First-principles data

[r²SCAN+rVV10] CoNi in R-3m, (11-20) face, 4.9 Å slab: net spin moment = 1.34 Bohr magnetons per atom
[r²SCAN+rVV10] CoNiGe2 in Pmc2_1: density of states within about 0.4 eV of the Fermi energy = 0.340 states/eV per atom
[HSE06@PBE] 1T-SnSSe, freestanding sheet, thickness 1 layer: theoretical band-gap energy = 1.59 eV [experiment: SnSSe (alloy, P-3m1): band gap = 1.59 eV (nanostructure, diffuse reflectance)]
[MACE-MPA-0 (machine-learned potential)] KNa2Nb3O9 in P3m1: V/N = 13.3 Å3/atom
[DFT (LDA)] Ge2BiSbTe5 in Cm, (010) surface, 6.1 Å film: electron affinity (EA) = 3.98 eV
[r²SCAN+rVV10] HfTaNbC3 in Imm2, (010) face, 9.0 Å slab (remark: doubtful: it includes the strain energy of another functional's geometry): specific surface energy = 1.90 J/m2
[DFT (LDA)] Al3InN4 in Pm-3m, point defect C_N (next to 6 Al), C doping level: 12.5%: unit cell dimension a = 4.239 Å, average distance from the impurity site to the 6 nearest atoms = 2.102 Å, change in average atomic volume = 1.098 %
[r²SCAN+rVV10] YScN2 in P4/mmm (remark: doubtful: it includes the strain energy of another functional's geometry): ΔH_f = -2.10 eV atom⁻¹
[SCAN] In2AlP2As in P3m1, (11-20) face, 6.1 Å slab (remark: doubtful: it includes the strain energy of another functional's geometry): specific surface energy = 0.75 J/m2
[rev-vdW-DF2] Sn2SSe in Amm2, sheet, 2 layers (remark: doubtful): electron affinity (EA) = 3.75 eV
[DFT-PBE] ScAg, (110)-oriented film, approx. thickness 7 Å, Zn instead of the outermost Sc: work function = 4.14 eV
[RPBE] Sb4SeSTe4 in P1, point defect Bi_Te (site 1 of 4), substitution level 1/12 (remark: doubtful: it includes the strain energy of another functional's geometry): substitution energy E_sub = 0.57 eV
[DFT-r2SCAN] Tl2O, point defect N_O in a sheet, N doping level: 11.1%: separation of the outermost nuclei along the surface normal = 3.047 Å, average distance from the impurity site to the 6 nearest atoms = 2.544 Å, relative variation of the area per atom = 0.879 %
[DFT-PBEsol] Mn2Sb in P4/nmm, (100) face, 5.8 Å slab (remark: not the ground state; doubtful): spin polarization near the Fermi level = -6.57 %
[MACE-MPA-0+D3(BJ) (machine-learned potential)] Mn2CoAl in F-43m, neutral Al-on-Co antisite, 32-atom cell, from the pure elements: defect formation energy = 0.50 eV
[DFT-PBEsol] ferroelectric LiTaO3 in R3c: static dielectric constant = 40.4 [experiment: static permittivity = 45 (single crystal)]
[DFT-PBE] YNbMo4 in F-43m, neutral point defect Nb_Y, 24-site supercell: density of states within about 0.4 eV of the Fermi energy = 0.725 states/eV per atom
[DFT-PBE] Li7AgAuN3 in R3m (remark: doubtful): relative permittivity ε_r (electronic contribution, averaged over directions) = 8.283
[DFT-PBE] ZrBrCl in P4/nmm, neutral Cl vacancy, 24-atom cell (remark: doubtful): density of states within about 0.4 eV of the Fermi energy = 1.042 states/eV per atom
[DFT-PBEsol] LiAsSe2 in C2/m, (110) face, 5.4 Å slab: specific surface energy = 0.17 J/m2
[DFT-HSE06] InGaZnO4 in R3m, (11-20) face, 4.9 Å slab: IP = 6.69 eV
[DFT-r2SCAN] Na5ReO6 in C2/m, Mg substituting for Na (site 1 of 3), 20% Mg: total magnetic moment per cell = 1 μ_B, highest spin magnetic moment among all atomic sites = 0.495 μ_B
[WC] ScGaAl2P4 in P4/mmm, (110) face, 7.7 Å slab: work function = 4.63 eV
[DFT-r2SCAN] rock-salt SnTe in Fm-3m, neutral point defect Cu_i, 32-atom host supercell, Sn-rich regime: defect formation energy = 1.43 eV
[DFT-PBE] PdPb2 in I4/mcm, Ni substituting for Pd, 1 in 8: unit cell dimension a = 6.999 Å, c = 5.908 Å, average distance from the impurity site to the 10 nearest atoms = 2.945 Å, change in average atomic volume = -0.969 %
[DFT-PBE] Au2InSnSb2 in R3m, (11-20) face, 4.8 Å slab: nearest-neighbor distance averaged over all atoms = 2.788 Å, vertical distance between the film's topmost and bottommost nuclei = 3.209 Å, min. internuclear distance = 2.760 Å
[DFT-PBEsol] AgO4I in I-42m, (100) face, 13.0 Å slab (remark: doubtful: the gap is so narrow that the bands may be crossed or inverted): theoretical band-gap energy = 0.13 eV [experiment: bulk AgO4I (I41/a): band gap = 1.69 eV (direct)]
[rev-vdW-DF2] GeBi2Se2Te2 in R3m: V/N = 29.7 Å3/atom
[optB86b-vdW] Al2BN3 in Amm2 (remark: doubtful: it includes the strain energy of another functional's geometry): mixing energy relative to BN and AlN in the P-6m2 structure = 113.8 meV/atom
[MACE-MPA-0 (machine-learned potential)] TaNbC in P3m1, (11-20) face, 7.8 Å slab: specific surface energy = 2.93 J/m2
[DFT-PBEsol] Fe2AsPTe6, freestanding sheet: highest spin magnetic moment among all atomic sites = 0.070 μ_B
[DFT (LDA)] TiNiSi2 in Pmn21, (100) surface, 3.8 Å film: theoretical band-gap energy = 0.00 eV